Computed values

(001) NaNiSe2 surface (space group C2/c), 7.3 Å thick layer
functional: DFT-PBEsol
calculated E_gap: 0.0 eV

(100) ordered Zr0.5Ti0.5GeSi surface (space group C2), 4.4 Å thick layer
functional: DFT-PBEsol
remark: doubtful: the gap is so narrow that the bands may be crossed or inverted
calculated E_gap: 0.0 eV

ZrSSe (space group P3m1)
functional: PBE+D3(BJ)
calculated E_gap: 0.4 eV
expt.: ZrSSe (alloy, P-3m1): band gap 1.32 eV (optical absorption)

WSSe (space group P-3m1)
functional: DFT (LDA)
calculated E_gap: 0.6 eV
expt.: WSSe (P3m1): optical gap 1.89 eV (film, 1 layer, 4 K, reflectance contrast and photoluminescence)

(11-20) BeZn3S3Se surface (space group R3m), 7.5 Å thick layer
functional: DFT-PBEsol
calculated E_gap: 2.6 eV

tetragonal SrZrO3
functional: DFT-PBEsol
calculated E_gap: 3.7 eV

TiCrSb2, (10-10)-oriented film, ≈14 Å thick, Sb → As substitution at the outermost Sb sites
functional: DFT-PBEsol
calculated E_gap: 0.0 eV

(11-20) Ca2NCl surface (space group R-3m), 10.9 Å thick layer
functional: HSE06@PBE
calculated E_gap: 2.2 eV

hexagonal La2O3 (space group P-3m1)
functional: DFT-HSE06
calculated E_gap: 5.4 eV
expt.: band gap 5.4 eV

ordered ScGeSbTe1.5Se2.5 (space group Pm)
functional: DFT-r2SCAN
calculated E_gap: 0.0 eV

HfTiNbN3 (space group Imm2)
functional: DFT-PBE
calculated E_gap: 0.0 eV

ordered Sb2Se0.5S0.5Te2 (space group Pm)
functional: DFT (LDA)
calculated E_gap: 0.0 eV